Formula; Space group; Functional; Remark; Cell volume per atom [Å3/atom]; expt.
tetragonal Zr2Co; No. 140; DFT-r2SCAN; -; 18.4; volume = 18.62 Å³/atom (diffraction)
hexagonal LaNiZn; No. 189; MS-B86bl; -; 19.6; -
NbRuP; Pnma; r²SCAN+D3(BJ)-ATM; -; 14.0; -
tetragonal SrZnCl4; No. 88; PET-OMAD-S (machine-learned potential); -; 24.6; -
tetragonal MgCdRh8Zn4Ge2; No. 139; HSE12s; -; 13.8; -
trigonal CsNaPH; No. 156; DFT-HSE06; -; 27.7; -
orthorhombic Mn2Fe2PtNi; No. 38; MACE-MPA-0 (machine-learned potential); -; 12.7; -
monoclinic La6IrRhO14; No. 12; DFT-r2SCAN; doubtful; 14.5; -
zircon-type yttrium vanadate; -; PET-OMat-S+D3(BJ) (machine-learned potential); -; 13.5; volume = 13.28 Å³/atom (diffraction)
hexagonal Nb4InC2Se; No. 187; PET-OMAD-S (machine-learned potential); -; 14.9; -
tetragonal Ti5Pd3; No. 123; DFT-r2SCAN; -; 15.8; -
rhombohedral Ag7Cu2; No. 148; EAM (force field); -; 16.0; -